Computed values

HfTaC₂(101̄0) surface (R3̄m, rhombohedral), 4.6 Å thick film | PBE | surface energy 3.87 J/m2
SbGa₂P₂As(100) surface (Imm2, orthorhombic), 7.8 Å thick film | PET-OMAD-S (machine-learned potential) | surface energy 0.69 J/m2
Pt₃PdSi₂ (Amm2, orthorhombic), neutral antisite Si on the Pd sublattice (site 1 of 2), calculated in a cell of 36 atoms | PBEsol | near-Fermi-level density of states (DOS, window half-width ≈ 0.4 eV) 0.212 states/eV per atom
Nb₃VSe₄Te₄ (P3m1, trigonal) | PBE+D3(BJ) | unit-cell parameter a 3.500 Å | lattice constant c 25.33 Å
Sr₂MnSnO₆ (P3̄m1, trigonal) | AM05+U | magnetization M 0.30 μB/atom
HfTiS2Se2 (Pm), As substituting for Se (next to 1 Hf and 2 Ti), 1 in 8 | PBE+D3(BJ) | unit-cell parameter a 5.748 Å | cell length b 3.546 Å | lattice constant c 6.149 Å | ⟨dNN⟩ (dopant site, 3-fold coordination) 2.594 Å | volume change per atom -1.726 %
WCrSi₄(100) surface (C2/m, monoclinic), 11.5 Å thick film | rev-vdW-DF2 (remark: doubtful) | WF 4.54 eV
SrPtZnGa(112̄0) surface (R3m, rhombohedral), 10.9 Å thick film | r²SCAN+SOC (remark: doubtful: it includes the strain energy of another functional's geometry) | surface energy 0.97 J/m2
VSe (vanadium(II) selenide) (P6₃/mmc, hexagonal), (101̄0)-oriented surface, 15.8 Å thick film | PBEsol | magnetization M 1.01 μB/atom
AlWMo(100) surface (I4mm, tetragonal), 6.5 Å thick film | PET-OMat-S (machine-learned potential) | surface energy 2.73 J/m2
LaSi₂NbO₈ (I4̄m2, tetragonal) | PBEsol | bulk modulus K 183 GPa
Ti₂C (dititanium carbide) (Fd3̄m, cubic), neutral missing Ti atom, 24-atom supercell, C-rich conditions | revTPSS (remark: doubtful: it includes the strain energy of another functional's geometry) | E_form 4.18 eV
Cu3Au-type HfRh₃(111) surface, 6.8 Å thick film | RPBE | near-Fermi-level density of states (DOS, window half-width ≈ 0.2 eV) 1.154 states/eV per atom
SiGe₅N₈ (Pm, monoclinic), B substitutional on Ge (site 3 of 5), 1 in every 10 substituted | PBE (remark: doubtful: the moment doesn't fit the electron count, so bands are partly filled on this k-mesh) | total spin magnetic moment of the cell 0.852 μ_B | highest spin magnetic moment among all atomic sites 0.242 μ_B
Si5C4Ge (Cm), neutral C vacancy (site 1 of 4), 30-atom cell | PBE | near-Fermi-level density of states (DOS, window half-width ≈ 0.4 eV) 0.132 states/eV per atom
W₃MoS₈ (Pmm2, orthorhombic) | HSE06 | calculated widest DOS gap near the Fermi level EF 1.385 eV | calculated energy separation between the highest filled and lowest empty states 1.385 eV; vs measured: Mo0.25W0.75S2 (alloy, P63/mmc): optical gap = 1.9 eV (1 layer, reflectance contrast at room temperature)